GeSiO$_{4}$ (space group #44), at 5 GPa by PBEsol → average volume per atom 16.3 Å³ per atom
K$_{2}$PbSnO$_{3}$ (space group #5), +1% biaxial strain in the (001) plane by SevenNet-l3i5 (machine-learned potential) → average volume per atom 22.8 Å³ per atom
Sn4SSe4Te3 (space group Pm) by r2SCAN → calculated VBM–CBM gap 0.00 eV
Zn$_{7}$S$_{4}$Se$_{3}$ (space group #160), R3m order with 14% unlike pairs by Stillinger-Weber (force field) → E − E(R3m order, 29% unlike pairs) -1.190 meV per atom
Mo$_{4}$SSe$_{7}$ (space group #156), -2.4% biaxial strain in the (0001) plane by PBE+D3(BJ) → E$_{strained}$ − E$_{unstrained}$ 17.11 meV per atom, direction-averaged in-plane stress σ$_{ip}$ (positive for tension) -5.979 GPa
SnCSi$_{6}$ (space group #111), -0.5% biaxial strain in the (001) plane by PBEsol → average volume per atom 18.5 Å³ per atom
half-Heusler TiPtGe by GLLB-SC → calculated min. direct gap 2.409 eV
Pb2ZrHfO6 (space group P4/mmm) by r2SCAN (remark: doubtful) → hole eff. mass (directional harmonic avg.) 1.615 m0
TaWO$_{4}$ (space group #187), +1.5% biaxial strain in the (0001) plane by optB86b-vdW → D(E) averaged from about 0.2 eV below to about 0.2 eV above E$_{F}$ 0.493 states/eV per atom
Ta$_{7}$Fe$_{6}$B$_{8}$ (space group #175) by PBE → net magnetization 0.00 μB per atom
CoTi$_{2}$O$_{4}$ (space group #227) by r2SCAN → D(E) averaged from about 0.4 eV below to about 0.4 eV above E$_{F}$ 0.445 states/eV per atom, spin polarisation near the Fermi level -81.98 %, highest spin magnetic moment among all atomic sites 2.436 Bohr magnetons
TaNbO$_{4}$ (space group #65), at 6 GPa by PBEsol → longest O–X distance (X = first-shell neighbor) 2.059 angstrom, dilatation ΔV/V -2.165 %
Cu$_{3}$Al (space group #123) by LDA → D(E) averaged from about 0.2 eV below to about 0.2 eV above E$_{F}$ 0.291 states/eV per atom, ⟨v$_{F}$⟩ 10.97 10⁵ m/s
LaNbO4 (space group P-4m2) by PBE → hole eff. mass (directional harmonic avg.) 6.601 m0
wurtzite cadmium selenide by optB88-vdW → average volume per atom 29.7 Å³ per atom; vs measured: volume = 28.05 Å³/atom (diffraction)
Hf$_{2}$TiSe$_{6}$, 2D form, -2% uniaxial strain in its plane, at right angles to a shortest lattice vector by PBEsol → calculated VBM–CBM gap 0.00 eV